DFT results

WTaS2Se2 (P3m1, #156), I atom occupying a Se lattice site (I_Se) (next to 3 W), 1 out of 8 | LAK (remark: doubtful: the average over energy may be far from the value at the Fermi level itself, and can even change the other way) | electronic density of states near the Fermi level (within about 0.4 eV) 0.337 states/eV per atom
B20 AlPt (P213, #198), Cd atom occupying an Al lattice site (Cd_Al), 1 out of 16 | GGA-PBEsol | substitution energy 2.1 eV
Zn3CdS4 (P3m1, #156), Sb atom occupying a Cd lattice site (Sb_Cd), 1 out of 4 | WC (remark: doubtful: the moment doesn't fit the electron count, so bands are partly filled on this k-mesh) | total spin magnetic moment of the cell 0.889 μ_B | largest local magnetic moment (spin contribution) 0.424 μ_B
Ti2HfSi3C6 (P31m, #157) | PW91 (remark: doubtful: it includes the strain energy of another functional's geometry) | mixing enthalpy with respect to P3m1 HfSiC2 and P3m1 TiSiC2 -7.045 meV atom⁻¹
CuCrSnS4 (Imma), Hf substituting for Sn, 1 in 4 | GGA-PBEsol | total spin magnetic moment of the cell 0.000 μ_B | largest local magnetic moment (spin contribution) 2.479 μ_B
Mo3WSe6Te2 (P3m1, #156), neutral Te antisite on the Se site (Te_Se) (site 3 of 6), 36-atom cell, μi = μi(pure element) | rev-vdW-DF2 | defect formation energy 0.7 eV
Nb3C2I (P-3m1, #164), neutral C vacancy (V_C), 24-atom cell, μi = μi(pure element) | GGA-PBEsol | defect formation energy 1.4 eV
Sn2GeSi (P3m1, #156) | DFT-LDA | electronic density of states near the Fermi level (within about 0.4 eV) 0.148 states/eV per atom
2H-tin disulfide, nanosheet, 2 layers thick | r²SCAN+rVV10 | calculated energy gap 1.8 eV; vs experimental value: SnS2 (P-3m1): band gap 2.27 eV (monolayer)
MoAl5 (P6322) | SCAN | electronic density of states near the Fermi level (within about 0.4 eV) 0.198 states/eV per atom
AlGa3P2As2(11-20) (R3m, #160), 5.9 Å thick layer | r2SCAN meta-GGA | calculated energy gap 0.5 eV
WTa2S6 (Cm, #8), nanosheet, 1-layer-thick film | PBE+D3(BJ) | energy of cleavage 0.6 J m-2
bismuth selenide, neutral Bi vacancy (V_Bi) in a sheet, supercell size: 35 atoms | PBEsol+D3(BJ) (remark: doubtful: the moment doesn't fit the electron count, so bands are partly filled on this k-mesh) | total spin magnetic moment of the cell 1.701 μ_B | largest local magnetic moment (spin contribution) 0.116 μ_B
GeSi5(100) (I-4m2, #119), d_slab = 3.9 Å, hydrogen termination | HSE06@PBE | calculated lowest direct band-gap energy E_dir 2.882 eV
Co2MoTiSi2 (Pmc21, #26) | GGA-PBEsol | unit-cell parameter a 3.589 angstrom | lattice constant b 6.866 angstrom | unit-cell edge length c 6.030 angstrom | ρ 7.104 g cm⁻³ | ⟨dNN⟩ 2.345 angstrom | closest atom–atom distance 2.231 angstrom
NbScB2 (Pmc21, #26), neutral Sc vacancy (V_Sc), 32-atom cell, μi = μi(pure element) | PET-OMAD-S (machine-learned potential) | defect formation energy 4.4 eV
HgPbS2(11-20) (R3m, #160), 4.1 Å thick layer | HSE06@PBE | electron affinity χ 3.0 eV
Zn5Cd3S8 (Pm, #6) | GLLB-SC | calculated energy gap 3.1 eV
beta-gallium oxide | PET-OMAD-S (machine-learned potential) | mean atomic volume 11 Å3/atom; vs experimental value: volume 10.44 Å³/atom (273 K, diffraction)
4H-germanium (P63/mmc, #194), substitutional As (As_Ge) (site 2 of 2), 1 out of 32 | MACE-MPA-0 (machine-learned potential) | substitution energy 0.1 eV
epsilon-dititanium nitride | PBE+rVV10L | electronic density of states near the Fermi level (within about 0.2 eV) 0.491 states/eV per atom
rock salt magnesium sulfide | GGA-PBEsol | largest normal-mode wavenumber at the simulation cell's Brillouin-zone center 306.5 cm^-1
Pt3Sc, (111)-oriented slab, approx. thickness 9 Å, La instead of the outermost Sc | GGA-PBE | electronic density of states near the Fermi level (within about 0.2 eV) 0.896 states/eV per atom
rhombohedral molybdenum disulfide, nanosheet, 3 layers thick | DFT-LDA (remark: doubtful) | ionization potential 5.4 eV; vs experimental value: MoS2 (2H monolayer, P63/mmc): ionisation energy 6.02 eV (monolayer, UPS)